DFT results

Calculations on ZrSnO4 in I41/a with r2SCAN yield a volume of 11.5 Å³ per atom. With r2SCAN, we obtain for La4RuRh in P21/c a volume of 32.5 Å³ per atom. With r2SCAN, we obtain for Sr2AuZnSn2 in P-6m2 a volume of 28.8 Å³ per atom. Calculations on Ta15Ru in Pm-3m with r2SCAN yield a volume of 17.7 Å³ per atom. With r²SCAN+rVV10, we obtain for BeC4O4·4H2O in Cmcm a volume of 9.7 Å³ per atom. With r2SCAN, we obtain for V3Zn2N in P4132 a volume of 11.6 Å³ per atom. With r2SCAN, we obtain for Ca5Ag2Au2 in Cmce a volume of 27.3 Å³ per atom. Calculations on NbON in Fdd2 with r2SCAN yield a volume of 10.8 Å³ per atom. In experiments on NbON (P21/c), the volume is 10.65 Å³/atom (diffraction). Calculations on La2NiSnO6 in R-3 with r²SCAN+U yield a volume of 12.9 Å³ per atom. With r²SCAN+U, we obtain for K4NaNp3O8 in R-3m a volume of 16.8 Å³ per atom. With r2SCAN, we obtain for Hf2TaRh in P4/mmm a volume of 18.5 Å³ per atom. With r²SCAN+U, we obtain for MnSb4O6Cl2 in P212121 a volume of 18.6 Å³ per atom. When it is measured, the volume is 18.14 Å³/atom (293 K, diffraction). Calculations on LaMnCuGe2 in I-4m2 with r2SCAN yield a volume of 18.9 Å³ per atom. Calculations on Ni7GeSi2 in I4/mmm with r2SCAN yield a volume of 11.7 Å³ per atom. Calculations on C25H28O4 in P1 with r²SCAN+rVV10 yield a volume of 8.4 Å³ per atom. With r2SCAN, we obtain for LiBe2AsH2 in P21/m a volume of 12.5 Å³ per atom. With r2SCAN, we obtain for Pd5GeP in P4/mmm a volume of 14.9 Å³ per atom. With r2SCAN, we obtain for Li3Mn2TaS6 in C2/m a volume of 17.1 Å³ per atom. Calculations on Y3ZnAl2 in P-3m1 with r2SCAN yield a volume of 23.2 Å³ per atom. Calculations on ScMn2BC in Cmcm with r2SCAN yield a volume of 10.9 Å³ per atom. Calculations on ordered W0.75Mo0.25Te0.5Se1.5 in P-6m2 with r²SCAN+rVV10 yield a volume of 21.8 Å³ per atom. Calculations on Cs2ZnRu(CN)6 in Fm-3m with r2SCAN yield a volume of 18.6 Å³ per atom. Calculations on C10H14AuF3N5O2P in P-1 with r²SCAN+rVV10 yield a volume of 10.3 Å³ per atom. Calculations on Zr6TiSb2 in P-62m with r2SCAN yield a volume of 22.4 Å³ per atom. With r²SCAN+U+rVV10, we obtain for Cu5CrCl12 in C2/m a volume of 20.8 Å³ per atom. With r2SCAN, we obtain for Ba6IrPt in R-3 a volume of 48.8 Å³ per atom. Calculations on ordered Ba1.5Ca1.5CrN4 in P212121 with r2SCAN yield a volume of 16.8 Å³ per atom. Calculations on Ag2Zn5 in C2/m with r2SCAN yield a volume of 14.9 Å³ per atom. Calculations on Ti4Mo5 in C2/m with r2SCAN yield a volume of 15.8 Å³ per atom. With r2SCAN, we obtain for monoclinic EuO(OH) a volume of 11.8 Å³ per atom. With r²SCAN+rVV10, we obtain for K5HCl4 in R-3m a volume of 28.9 Å³ per atom. Calculations on Yb3P2S8 in P-3m1 with r²SCAN+rVV10 yield a volume of 26.5 Å³ per atom.